DFT results

InGa4Sb5 in Imm2; SevenNet-l3i5 (machine-learned potential); G<sub>H</sub>: 16.33 GPa; isotropic Young's modulus in the Voigt–Reuss–Hill (VRH) scheme: 40.70 GPa; ν<sub>H</sub>: 0.246; estimated Vickers hardness (empirical correlation): 2.466 GPa; longitudinal sound velocity v<sub>l</sub> (polycrystalline): 3.002 km/s; aggregate shear-wave velocity V<sub>S</sub>: 1.742 km/s
hafnium zirconium chromium nitride (Hf<sub>2</sub>Zr<sub>3</sub>CrN<sub>6</sub>) in P-3m1; DFT (r2SCAN); DOS within ~0.4 eV of E<sub>F</sub>: 0.310 states/eV per atom; spin polarization near E<sub>F</sub>: -8.28 %; largest atomic spin magnetic moment: 2.229 μ_B
calcium cobalt platinum nitride (Ca<sub>2</sub>CoPtN) in P4/mmm, neutral Co monovacancy, 30-atom supercell, elemental reference states; MACE-MPA-0 (machine-learned potential); E<sub>form</sub>: 1.49 eV
La2Rh4CuSn3 in P-4m2, neutral La vacancy, 30-atom cell; optB88-vdW; DOS within ~0.4 eV of E<sub>F</sub>: 0.570 states/eV per atom
Pd<sub>2</sub>Zn<sub>5</sub> intermetallic, thin (100)-oriented layer, roughly 13 Å in thickness, outermost Zn sites occupied by Li; hybrid DFT (HSE06); calculated E<sub>g</sub>: 0.00 eV
Cu3NbS2Te2 in Cmm2, Bi substituting for Te, 1 in 8; MACE-MPA-0 (machine-learned potential); substitutional energy: 1.45 eV
VSCl in C2/m, sheet, 1 layer; rVV10; DOS within ~0.2 eV of E<sub>F</sub>: 0.461 states/eV per atom; spin polarization near E<sub>F</sub>: -45.35 %; largest atomic spin magnetic moment: 0.460 μ_B
scandium telluride (Sc<sub>2</sub>Te) in C2/m; DFT (PBEsol) (remark: without LO-TO splitting); highest phonon wavenumber at q = 0 (without LO–TO splitting): 254 cm⁻¹
strontium zinc oxide (Sr<sub>2</sub>Zn<sub>3</sub>O<sub>5</sub>) in Immm, neutral O monovacancy (site 2 of 3), 50-atom supercell, elemental reference states; SevenNet-l3i5 (machine-learned potential); E<sub>form</sub>: 3.40 eV
beta′-Mg<sub>9</sub>Si<sub>5</sub>, Mn on the Si site (site 3 of 3), 1 in every 10 substituted; DFT (r2SCAN); DOS within ~0.4 eV of E<sub>F</sub>: 0.249 states/eV per atom; spin polarization near E<sub>F</sub>: -28.74 %; M<sub>tot</sub> per cell: 4.511 μ_B; largest atomic spin magnetic moment: 4.319 μ_B
pentatantalum trisilicide (Ta<sub>5</sub>Si<sub>3</sub>) in Fmmm, Sn on the Si site (site 1 of 3), 1 in every 12 substituted; AM05 (remark: doubtful: it includes the strain energy of another functional's geometry); substitutional energy: 1.85 eV
Hf6CoZn2 in P-62m; MACE-MPA-0 (machine-learned potential); compression modulus: 107 GPa
orthorhombic antimony(III) selenide in Pnma; PET-MAD-S 1.6+D3(BJ) (machine-learned potential); volume: 27.9 A^3/atom [observed: volume = 27.09 Å³/atom (diffraction)]
La<sub>2</sub>CuNiRu<sub>2</sub>Ge<sub>4</sub> in C222; hybrid DFT (HSE06); DOS within ~0.4 eV of E<sub>F</sub>: 0.455 states/eV per atom; G<sub>H</sub>: 55.40 GPa; isotropic Young's modulus in the Voigt–Reuss–Hill (VRH) scheme: 143.4 GPa; maximum phonon frequency at Γ (simulation cell): 261.0 cm⁻¹; ν<sub>H</sub>: 0.294; longitudinal sound velocity v<sub>l</sub> (polycrystalline): 4.824 km/s
Fe<sub>9</sub>Al<sub>7</sub>In<sub>5</sub> intermetallic in P1; PET-OMat-S (machine-learned potential); E<sub>form</sub>: -0.07 eV per atom
lanthanum platinum copper germanide (La<sub>2</sub>PtCuGe<sub>4</sub>) in Amm2, (010) facet, 4.3 Å thick layer; N12 (remark: doubtful: it includes the strain energy of another functional's geometry); surface energy per unit area: 1.12 J/m²
Pt<sub>4</sub>Cu<sub>5</sub>Al intermetallic in P-1; EAM (force field); G<sub>H</sub>: 43.02 GPa; isotropic Young's modulus in the Voigt–Reuss–Hill (VRH) scheme: 118.6 GPa; ν<sub>H</sub>: 0.379; longitudinal sound velocity v<sub>l</sub> (polycrystalline): 3.897 km/s; aggregate shear-wave velocity V<sub>S</sub>: 1.722 km/s; elastic Debye temperature θ<sub>D</sub>: 246.9 K
Ba4Sr4Ca5 in I4/m, (100) surface, 22.2 Å film; hybrid DFT (HSE06); workfunction: 2.35 eV
HfRu<sub>6</sub>Zn intermetallic in P-6m2; DFT (r2SCAN); mass density: 12.27 g/cc; average nearest-neighbor distance: 2.666 Å; a-axis length: 5.545 Å; c lattice constant: 4.320 Å; average distance from Ru to its 12 nearest neighbors: 2.732 Å
Mn2CrGeS6 in R3, neutral Mn vacancy (site 1 of 2), 30-atom cell, from the pure elements; hybrid DFT (HSE06) (remark: doubtful: it includes the strain energy of another functional's geometry); E<sub>form</sub>: 2.76 eV
zirconium tantalum nitride (Zr<sub>4</sub>TaN<sub>4</sub>) in I4/m, (001) facet, 6.9 Å thick layer; rev-vdW-DF2; DOS within ~0.2 eV of E<sub>F</sub>: 0.515 states/eV per atom
Zr<sub>3</sub>Ge<sub>2</sub>SiN<sub>8</sub> in Imm2, neutral Si self-interstitial, simulation box of 28 atoms; DFT (r2SCAN); largest host-atom relaxation distance: 1.816 Å
beryllium zinc selenide (BeZn<sub>3</sub>Se<sub>4</sub>) in P-43m, Cl on the Se site, 1 in every 16 substituted; LMBJ; M<sub>tot</sub> per cell: 1 μ_B; largest atomic spin magnetic moment: 0.067 μ_B
monoclinic Al8 As8 Ga1 In1 Sb2 in Pm, No. 6; MACE-MPA-0+D3(BJ) (machine-learned potential); G<sub>H</sub>: 29.87 GPa; isotropic Young's modulus in the Voigt–Reuss–Hill (VRH) scheme: 79.14 GPa; maximum phonon frequency at Γ (simulation cell): 367.0 cm⁻¹; alloy formation enthalpy from the R3m parent compounds InAl<sub>4</sub>As<sub>4</sub>Sb and GaAl<sub>4</sub>As<sub>4</sub>Sb: 0.423 meV per atom; ν<sub>H</sub>: 0.325; estimated Vickers hardness (empirical correlation): 4.511 GPa
Hf<sub>2</sub>WAlGa<sub>2</sub> intermetallic in C2/m; DFT (PBEsol); volume: 16.9 A^3/atom
hafnium tantalum silicide (HfTa<sub>2</sub>Si<sub>2</sub>) in P4/mbm; PET-MAD-S 1.6 (machine-learned potential); E<sub>form</sub>: -0.70 eV per atom
Ta<sub>3</sub>Ru intermetallic in Fm-3m; DFT (r2SCAN); volume: 16.6 A^3/atom
strontium gold antimonide (Sr<sub>2</sub>AuSb) in Fm-3m; DFT (r2SCAN); a-axis length: 7.882 Å
HfZr<sub>4</sub>Ag intermetallic in P4/mmm, (110) facet, 8.8 Å thick layer; hybrid DFT (HSE06); workfunction: 3.79 eV
TaRuRhGe in I-4m2, (100) surface, 4.0 Å film; DFT (PBEsol); workfunction: 4.46 eV
Sc<sub>3</sub>RhNi<sub>2</sub> intermetallic in P4/mmm; DFT (LDA) (remark: doubtful: it includes the strain energy of another functional's geometry); E<sub>form</sub>: -0.67 eV per atom
SrSbO<sub>2</sub>Cl in P2<sub>1</sub>/m, (010) facet, 4.2 Å thick layer; HSEsol; calculated E<sub>g</sub>: 3.88 eV